First-principles data

tetragonal TiVO4 (space group I-4m2), started as I-4m2 by SCAN -> density of states within about 0.2 eV of the Fermi level 0.554 states/eV per atom, spin polarisation near the Fermi level 99.99 %, largest spin moment on one atom 1.057 μB
body-centered tetragonal tin (space group I4/mmm) by AM05 -> density of states within about 0.2 eV of the Fermi level 0.525 states/eV per atom, mean Fermi velocity 15.18 10⁵ m/s
monoclinic IrPtSi2 (space group P21/m), -0.75% biaxial strain in the (001) plane by PBE -> density of states within about 0.2 eV of the Fermi level 0.134 states/eV per atom, energy relative to the unstrained cell 1.927 meV/atom, mean in-plane stress, positive in tension -2.750 GPa
TaNbRu2 (space group P4/mmm) by LAK -> density of states within about 0.2 eV of the Fermi level 0.809 states/eV per atom
RhCoAl2 (space group P4/mmm), +0.75% uniaxial strain along [100] by RPBE -> density of states within about 0.2 eV of the Fermi level 0.400 states/eV per atom, mean Fermi velocity 3.621 10⁵ m/s, energy relative to the unstrained cell 0.619 meV/atom, uniaxial stress, positive in tension 1.996 GPa
cubic NaAg (space group Fd-3m), on the lattice of NaIn by LDA -> density of states within about 0.2 eV of the Fermi level 0.305 states/eV per atom, mean Fermi velocity 9.039 10⁵ m/s
hexagonal MoN (molybdenum mononitride) (space group P63/mmc), +4.5% shear strain between [11-20] and [1-100] by WC -> density of states within about 0.2 eV of the Fermi level 0.400 states/eV per atom
rhombohedral antimony (space group R-3m), +1.5% biaxial strain in the (11-20) plane by PBE (remark: doubtful: the k-mesh, or the interpolation on it, may be too coarse) -> density of states within about 0.2 eV of the Fermi level 0.074 states/eV per atom
rhombohedral HfNbO4 (space group R-3m), on the lattice of HfTiO4 by PBE -> density of states within about 0.2 eV of the Fermi level 0.985 states/eV per atom
CrMoO6 (space group P4/mmm) by PBE -> density of states within about 0.2 eV of the Fermi level 0.431 states/eV per atom, spin polarisation near the Fermi level -53.84 %, largest spin moment on one atom 0.599 μB
cubic HfC (hafnium carbide) (space group Fm-3m), on the lattice of NbC by PBEsol -> density of states within about 0.2 eV of the Fermi level 0.137 states/eV per atom, shear modulus (Hill average) 238.6 GPa, Young's modulus (Hill average) 589.6 GPa, elastic constant C11 808.0 GPa, elastic constant C12 153.7 GPa, elastic constant C44 192.7 GPa; vs experiment: unstrained HfC (B1 NaCl, Fm-3m): C12 = 114 GPa (298 K), C44 = 180 GPa (298 K); unstrained HfC (Fm-3m): shear modulus = 193 GPa (polycrystal, 298 K, C/Hf 0.967, adjusted to zero porosity), C11 = 500 GPa; unstrained HfC (rock salt, Fm-3m): Young's modulus = 424 GPa
rhombohedral Si2CGe (space group R3m) by GFN1-xTB (tight binding) -> density of states within about 0.2 eV of the Fermi level 0.120 states/eV per atom
orthorhombic Fe3Ni3AlSb (space group Amm2), +1.5% biaxial strain in the (001) plane by PBEsol -> density of states within about 0.2 eV of the Fermi level 0.843 states/eV per atom, spin polarisation near the Fermi level -36.10 %, largest spin moment on one atom 2.039 μB, energy relative to the unstrained cell 5.257 meV/atom, mean in-plane stress, positive in tension 4.475 GPa
monoclinic CrTaTe4 (space group P2/m), -2% uniaxial strain along [010] by LDA -> density of states within about 0.2 eV of the Fermi level 0.398 states/eV per atom, spin polarisation near the Fermi level -6.25 %, largest spin moment on one atom 2.649 μB
orthorhombic TiMo (space group Cmmm), +0.5% uniaxial strain along [010] by PW91+SOC -> density of states within about 0.2 eV of the Fermi level 1.199 states/eV per atom, mean Fermi velocity 4.380 10⁵ m/s
orthorhombic MnFePdPt (space group Pmm2) by WC (remark: not the ground state) -> density of states within about 0.2 eV of the Fermi level 0.865 states/eV per atom, mean Fermi velocity 3.345 10⁵ m/s, spin polarisation near the Fermi level -39.91 %, largest spin moment on one atom 3.527 μB
rock-salt chromium nitride by revPBE (remark: not the ground state) -> density of states within about 0.2 eV of the Fermi level 1.026 states/eV per atom, mean Fermi velocity 2.147 10⁵ m/s, spin polarisation near the Fermi level 75.15 %, largest spin moment on one atom 2.459 μB; vs experiment: ordered moment = 2.4 μB (for Cr, in the orthorhombic phase below the Néel point, by neutron diffraction)
rhombohedral Ga2TeS (space group R-3m) by PBEsol -> density of states within about 0.2 eV of the Fermi level 0.447 states/eV per atom, mean Fermi velocity 8.082 10⁵ m/s
rhombohedral TaNbSi2 (space group R-3m), at 12 GPa by rSCAN -> density of states within about 0.2 eV of the Fermi level 0.556 states/eV per atom, mean Fermi velocity 5.474 10⁵ m/s
Nb2W2Mo (space group C2/m), -2% biaxial strain in the (001) plane by PBE -> density of states within about 0.2 eV of the Fermi level 0.502 states/eV per atom
tetragonal TiNbN2 (space group P4/mmm), +3% shear strain between [110] and [001] by rSCAN -> density of states within about 0.2 eV of the Fermi level 0.454 states/eV per atom, mean Fermi velocity 7.782 10⁵ m/s
tetragonal AuLi2AsTe4 (space group P-42m) by PBEsol -> density of states within about 0.2 eV of the Fermi level 0.381 states/eV per atom
Ba3NP (space group Pm-3m), on the lattice of Sr3NP by PBEsol (remark: doubtful) -> density of states within about 0.2 eV of the Fermi level 0.308 states/eV per atom
cubic Nb6SiAs (space group Pm-3), on the lattice of V6SiAs by r2SCAN -> density of states within about 0.2 eV of the Fermi level 0.772 states/eV per atom